First-principles data

formula; space group; system; theory; remark; work function Φ [eV]; measured
PdNiGeSi; -; (010) slab, thickness ≈ 12 Å, indices referred to the ordered cell, V substituted for the outermost Ge; DFT-r2SCAN; -; 3.87; -
BiSb; P2/m; (001) surface, 19.2 Å film; DFT-HSE06; -; 4.31; -
ordered PtGe0.5Si0.5; -; (010) slab, thickness ≈ 12 Å, indices referred to the ordered cell, Pb substituted for the outermost Ge; optB88-vdW; -; 4.35; -
MnP-type NiSi; Pnma; (001) surface, 8.3 Å film; DFT-PBE; -; 4.41; NiSi (Pnma): work function = 4.82 eV
Bi2InSbS2Te4; -; Mg substituting for Bi (site 2 of 2) in a sheet, 1 in 4; DFT-r2SCAN; doubtful; 5.78; -
NbWSe4; C2/m; 2D form, 2 ML; DFT-r2SCAN; -; 5.54; -
CrSi2(0001) surface; P6_422; 12.7 Å thick; DFT-r2SCAN; doubtful; 4.18; CrSi2 (C40, P6222): work function = 3.9 eV
Ta(1 1 0) surface; Im-3m; 11.7 Å thick; DFT (LDA); -; 4.95; work function = 4.8 eV (bcc, (110) face)
MgAl2(10-11) surface; P-3m1; 5.1 Å thick; BLYP; -; 3.14; -
Pd; -; (110) slab, thickness ≈ 8 Å, Cu substituted for the outermost Pd; DFT-PBE; -; 4.75; -
Ag2CuAl2; -; (001) slab, t_film ≈ 9 Å, surface ∥ parent {110}_tet; DFT-PBE; -; 4.17; -
FeNiTe2(11-20) surface; P-3m1; 3.9 Å thick; DFT-PBE; doubtful; 4.16; -
rutile MoO2; P42/mnm; (001) surface, 5.4 Å film; DFT (LDA); -; 4.41; MoO2 (P21/c): work function = 5.9 eV (photoemission spectroscopy)
PtSn4(0 0 1) surface; Ccce; 12.7 Å thick; DFT (LDA); -; 4.50; PtSn4 (orthorhombic PtSn4, Ccce): work function = 4.7 eV (film, (010) face, photoemission secondary electron cut-off)
Ni2CuSn; Ama2; (100) surface, 4.3 Å film; DFT-PBE; -; 4.54; -
Mn2Fe2Co(0 1 0) surface; Cm; 3.6 Å thick; DFT-PBEsol; doubtful; 4.18; -
PdSeS; Pca21; (010) surface, 17.1 Å film; DFT (LDA); -; 5.27; -
rocksalt ZrN(0 0 1) surface; -; 9.1 Å thick; DFT-r2SCAN; -; 1.90; ZrN (Fm-3m): work function = 3.9 eV
TiW(1 0 0) surface; Cmmm; 7.8 Å thick; DFT (LDA); -; 4.03; -
PdNiSi2(0 1 0) surface; Pmc2_1; 11.7 Å thick; DFT-r2SCAN; -; 4.28; -
NbSSe; R3m; sheet, 1 layer; PBE+D2; doubtful; 5.82; -
TiSnS2Se2; Pm; 2D form, 4 ML; r²SCAN+D3(BJ)-ATM; doubtful; 6.10; -
C40 TaSi2(0001) surface; -; 13.2 Å thick; r²SCAN+SOC; -; 4.23; TaSi2 (P6222): work function = 4.71 eV (298 K)
NbWSi4; -; (010) film, about 12 Å thick ({001} on the underlying tetragonal axes), with Al for the outermost Si; DFT-PBE; -; 3.31; -
VAl(1 1 0) surface; P4/mmm; 15.1 Å thick; DFT-PBE; -; 4.28; -
C49 TiSi2(0 0 1) surface; Cmcm; 8.9 Å thick; DFT-PBE; -; 4.47; TiSi2 (Fddd): work function = 4.53 eV (photoemission in ultrahigh vacuum)
LaNiSi(1 1 0) surface; I4_1md; 4.4 Å thick; DFT-PBE; -; 3.00; -
ordered Hf0.5Zr0.5N(0 0 1) surface; I4_1/amd; 9.0 Å thick; DFT (LDA); -; 2.46; -
ordered InSe0.75S0.25; -; substitutional Cd impurity at the In site (site 4 of 4) in a sheet, 12.5% Cd doping; DFT-PBEsol; doubtful; 5.89; -
Fe2CoAu; Pmmm; (110) surface, 8.5 Å film; DFT-PBEsol; -; 5.01; -
Fe3Al; Fm-3m; (110) surface, 8.0 Å film; DFT-PBEsol; -; 4.82; -
CoCuAl2(1 1 0) surface; P4/mmm; 4.0 Å thick; DFT-PBEsol; -; 4.74; -